According to PBE, LaLuGa2O6 in P4/mmm (remark: without LO-TO splitting) has a maximum zone-center phonon frequency (no LO-TO splitting) of 768 1/cm.
According to MACE-MPA-0 (machine-learned potential), intermetallic Ni₇Al₂Sn₂ in #187 (remark: without LO-TO splitting) has a maximum zone-center phonon frequency (no LO-TO splitting) of 290 1/cm.
At the PBE level, Zn₂Cd₂SeTe₃ in #160 (remark: without LO-TO splitting) shows a maximum zone-center phonon frequency (no LO-TO splitting) of 204 1/cm.
According to r2SCAN, Ge3S2Se in P-3m1 (remark: without LO-TO splitting) has a maximum zone-center phonon frequency (no LO-TO splitting) of 252 1/cm.
At the PET-OMat-S (machine-learned potential) level, the gold ruthenium vanadium oxide AuRuV₂O₇ in #5 (remark: without LO-TO splitting) shows a maximum zone-center phonon frequency (no LO-TO splitting) of 853 1/cm.
At the PET-OMAD-S (machine-learned potential) level, Sr₃PSb in #25 (remark: without LO-TO splitting) shows a maximum zone-center phonon frequency (no LO-TO splitting) of 230 1/cm.
At the SevenNet-0 (machine-learned potential) level, the lead hafnium titanium oxide Pb₂HfTiO₆ in #25 (remark: without LO-TO splitting) shows a maximum zone-center phonon frequency (no LO-TO splitting) of 686 1/cm.
At the MACE-MPA-0 (machine-learned potential) level, the manganese iron boride MnFeB₂ in #11 (remark: without LO-TO splitting) shows a maximum zone-center phonon frequency (no LO-TO splitting) of 722 1/cm.
According to r2SCAN, Si₃CO₈ in #5 (remark: without LO-TO splitting) has a maximum zone-center phonon frequency (no LO-TO splitting) of 1197 1/cm.
According to r²SCAN+D4, rock-salt AgCl (-1.5% uniaxial strain along [001]) (remark: without LO-TO splitting) has a maximum zone-center phonon frequency (no LO-TO splitting) of 142 1/cm. In the lab, unstrained AgCl (Fm-3m) shows a highest zone-centre phonon of 105 cm⁻¹ (290 K, far-infrared reflection).
According to PBE, Ga₄As₃P in #215 (remark: without LO-TO splitting) has a maximum zone-center phonon frequency (no LO-TO splitting) of 323 1/cm.
At the PBEsol level, MgGa₂GeN₄ in #25 (+2% biaxial strain in the (001) plane) (remark: without LO-TO splitting) shows a maximum zone-center phonon frequency (no LO-TO splitting) of 743 1/cm.
At the MACE-MPA-0 (machine-learned potential) level, Hf₂ZrC₂N in #164 (remark: without LO-TO splitting) shows a maximum zone-center phonon frequency (no LO-TO splitting) of 579 1/cm.
According to PBE, the indium gallium antimonide In₃GaSb₄ in #38 (remark: without LO-TO splitting) has a maximum zone-center phonon frequency (no LO-TO splitting) of 169 1/cm.
According to PBEsol, intermetallic MoNi₂Al in #225 (remark: without LO-TO splitting) has a maximum zone-center phonon frequency (no LO-TO splitting) of 310 1/cm.
At the GFN1-xTB (tight binding) level, Ge2SiC in P-6m2 (at 1.5 GPa) (remark: without LO-TO splitting) shows a maximum zone-center phonon frequency (no LO-TO splitting) of 558 1/cm.